LuTaO4 (P2/c): theory against experiment

Volume: expt.: 11.92 Å³/atom (diffraction) | calculated: HSE06 12.37 Å³/atom; PET-OMAD-S (machine-learned potential) 12.46 Å³/atom; HSE03 12.39 Å³/atom; PBE 12.58 Å³/atom; BLYP 13.12 Å³/atom; r2SCAN+D3(BJ) 11.76 Å³/atom; MACE-MPA-0 (machine-learned potential) 12.63 Å³/atom; CHGNet 0.3.0 (machine-learned potential) 12.63 Å³/atom; PBEsol 11.74 Å³/atom; PET-OMat-S (machine-learned potential) 12.57 Å³/atom; rev-vdW-DF2 12.01 Å³/atom; r2SCAN+D3(BJ)-ATM 11.8 Å³/atom; r2SCAN 11.89 Å³/atom; MACE-MPA-0+D3(BJ) (machine-learned potential) 11.79 Å³/atom
Static dielectric constant: expt.: 16.2 (M'-type fergusonite, P2/a, ceramic, 300 K, infrared reflectivity fit) | calculated: HSE06 19.7
Electronic dielectric constant: expt.: 4.18 (M'-type fergusonite, P2/a, ceramic, 300 K, infrared reflectivity fit) | calculated: HSE06 4.07; r2SCAN with independent particles and HSE06's gap 4.14